Calculated properties

Within evGW0@r2SCAN, trilithium tantalate [I-43m] is found to have a calculated band gap E_g of 7.31 eV. Experimentally, Li3TaO4 (alloy, Fm-3m) has a band gap of 4.65 eV.

Pb₃ZnSe₂Te₂ [Pmm2] (fixed Hg₃ZnSe₂Te₂ cell) was studied in MS-B86bl, where its calculated band gap E_g equals 0.00 eV.

IrSeBr [Pmmn] was studied in HSE06+D3(BJ), where its calculated band gap E_g equals 0.74 eV.

Y₂NiZn [P4/mmm] was studied in r2SCAN-L, where its calculated band gap E_g equals 0.00 eV.

brownmillerite barium indium oxide was studied in r2SCANh, where its calculated band gap E_g equals 2.09 eV. As measured, it has an optical gap of 2.94 eV (at an unstated temperature, by diffuse reflectance spectroscopy, on a polycrystal).

Within HSE06, In₄N₂PAs [Amm2] is found to have a calculated band gap E_g of 0.00 eV.

Within HSE06, SrPbHf₂O₆ [Imm2] (-0.75% (100) biaxial strain) is found to have a calculated band gap E_g of 4.72 eV.

tellurite (tellurium(IV) oxide) (uniaxial [001] strain of +1.6%) was studied in r2SCAN+D3(BJ), where its calculated band gap E_g equals 2.58 eV. In experiments on unstrained TeO2 (Pbca), the optical gap is 3.7 eV (optical absorption).